Task: estimate the PET-OMAD-S (machine-learned potential) result for HfZrCN in P4/mmm.
Answer: elastic constant C44 127.5 GPa, Poisson's ratio (Hill average) 0.226, longitudinal speed of sound in a polycrystal 6.622 km/s, transverse speed of sound in a polycrystal 3.939 km/s and elastic Debye temperature 567.0 K

Task: estimate the EAM (force field) result for CoPt2Cu2 in R3m.
Answer: elastic constant C44 44.71 GPa

Q: What does PBE+D3 give for In5PAs4 in Cm (remark: doubtful: it includes the strain energy of another functional's geometry)?
A: The formation energy is -0.3 eV/atom.

Task: estimate the PBE result for TlTe in I4/mcm.
Answer: lattice constant a 13.29 Å, lattice constant c 6.200 Å, density 8.055 g/cm³, mean distance to the nearest neighbour 3.286 Å, shortest distance from Tl to its first shell of neighbours 3.520 Å and longest distance from Tl to its first shell of neighbours 3.754 Å
In experiments on TlTe (I4/mcm), a = 12.961, c = 6.18 Å and the density is 8.42 g/cm³ (tetragonal).

Task: estimate the TASK result for Ge1 O4 Si1 in Cmmm, no. 65 (on the lattice of SnSiO4).
Answer: calculated band gap 2.6 eV

Q: What does HSE06 give for Al1 In3 N6 Sc2 in Pm, no. 6?
A: The calculated smallest direct gap is 2.908 eV.

Q: What does PBEsol give for Ga1 N3 Sc2 in P3̄m1, no. 164 (+1% biaxial strain in the (0001) plane, other dimensions held)?
A: The lowest optical phonon at the zone centre (negative if imaginary) is 111.3 cm⁻¹, the mean electronic relative permittivity is 9.745 and the long-wavelength refractive index (mean over directions) is 3.122.

Task: estimate the PBEsol result for Ge1 O4 Sn1 in Cmmm, no. 65 (+1.5% shear strain between [100] and [001]) (remark: without LO-TO splitting).
Answer: highest zone-center phonon 775 cm-1

Q: What does HSE06 give for Al1 Ga1 In1 P3 in P3m1, no. 156?
A: The calculated smallest direct gap is 2.034 eV.

Q: What does PET-OMAD-S (machine-learned potential) give for K2 Te4 Zn3 in P4̄3m, no. 215 (at 1 GPa)?
A: The volume is 34 Å³/atom.

Q: What does PBEsol give for Co3 Pt1 Si4 in Amm2, no. 38 (+2.25% shear strain between [100] and [001])?
A: The mean distance to the nearest neighbour is 2.332 Å, the shortest distance from Si to its first shell of neighbours is 2.298 Å and the longest distance from Si to its first shell of neighbours is 2.830 Å.

Task: estimate the PBEsol result for WP₂ (tungsten diphosphide) in C2/m, no. 12 (-1.5% uniaxial strain along [100]).
Answer: longest distance from P to its first shell of neighbours 2.748 Å and mean transverse strain 0.344 %

Task: estimate the PBEsol+D3 result for K1 La1 O6 Sn2 in P4/mmm, no. 123 (started as Cm).
Answer: formation energy -2.3 eV/atom

Task: estimate the HSE06 result for CaPdF6 in R-3.
Answer: calculated smallest direct gap 4.253 eV

Q: What does PBE give for Ca1 O2 Zn1 in P4̄m2, no. 115?
A: The formation energy is -2.1 eV/atom.

Task: estimate the PBEsol result for ZrW5N6 in C2/m.
Answer: lattice constant a 9.824 Å, lattice constant b 4.183 Å, lattice constant c 6.338 Å, density 14.17 g/cm³, mean distance to the nearest neighbour 2.082 Å and β of the conventional cell 100.0 °

Q: What does PET-MAD-S 1.6 (machine-learned potential) give for In1 Rb1 Te2 in I4/mcm, no. 140?
A: The volume is 37 Å³/atom.

Q: What does MACE-MPA-0 (machine-learned potential) give for B8 Cr1 Fe1 in P2/m, no. 10?
A: The formation energy is -0.3 eV/atom.

Task: estimate the PBE result for Co1 Cu1 Ni1 in I4mm, no. 107.
Answer: lattice constant a 2.501 Å, lattice constant c 10.79 Å, density 8.917 g/cm³ and mean distance to the nearest neighbour 2.464 Å

Task: estimate the PBEsol result for wurtzite zinc(II) selenide in P6₃mc, no. 186 (+1% biaxial strain in the (0001) plane).
Answer: volume 23 Å³/atom
Experimentally, unstrained ZnSe (P63mc) has a volume of 22.39 Å³/atom (diffraction).

Task: estimate the rVV10 result for Rh1 Ru11 in Pmm2, no. 25.
Answer: volume 14 Å³/atom

Task: estimate the WC result for Ni1 Ru1 in P4/mmm, no. 123.
Answer: density of states within about 0.2 eV of the Fermi level 1.364 states/eV per atom and mean Fermi velocity 3.806 10⁵ m/s

Q: What does MACE-MPA-0 (machine-learned potential) give for B4 C1 Hf5 in R3̄m, no. 166?
A: The lowest optical phonon at the zone centre (negative if imaginary) is 71.21 cm⁻¹.

Task: estimate the PBEsol result for F6 Ge1 K1 Na1 in F4̄3m, no. 216 (-0.5% biaxial strain in the (001) plane).
Answer: energy relative to the unstrained cell 0.402 meV/atom and mean in-plane stress, positive in tension -0.425 GPa

Task: estimate the PBEsol result for O4 Ti1 V1 in Pnc2, no. 30.
Answer: magnetic moment 0.2 μB/atom

Q: What does PBEsol give for O6 Sr2 Ti1 Zr1 in Amm2, no. 38 (at 6 GPa)?
A: The longest distance from Sr to its first shell of neighbours is 3.077 Å and the change in volume is -3.771 %.

Q: What does MACE-MPA-0 (machine-learned potential) give for Br1 Cl1 Li6 O2 in P4/mmm, no. 123 (-1% biaxial strain in the (001) plane) (remark: without LO-TO splitting)?
A: The highest zone-center phonon is 524 cm-1.

Q: What does r2SCAN give for Co2 Ni3 Si10 in Immm, no. 71 (+2% biaxial strain in the (001) plane)?
A: The density of states within about 0.4 eV of the Fermi level is 0.163 states/eV per atom.

Q: What does PBE give for B6 Dy1 Ni12 in R3̄m, no. 166?
A: The formation energy is -0.4 eV/atom.

Q: What does PBE give for Sr2Fe2OS2F2 in I4/mmm (+2% uniaxial strain along [100])?
A: The lattice constant c is 18.15 Å, the density is 4.506 g/cm³, the mean distance to the nearest neighbour is 2.353 Å, the shortest distance from F to its first shell of neighbours is 2.479 Å, the longest distance from F to its first shell of neighbours is 2.510 Å and the mean transverse strain is -0.683 %.
Experimentally, unstrained Sr2Fe2OS2F2 (I4/mmm) has a = 4.04, c = 17.998 Å (293 K, diffraction).

Q: What does PBE give for Cr1 Sm10 Zn3 in P6₃/mmc, no. 194?
A: The volume is 28 Å³/atom.

Q: What does PBE give for Cr2 Cs6 O5 in Cm, no. 8?
A: The magnetic moment is 0.3 μB/atom.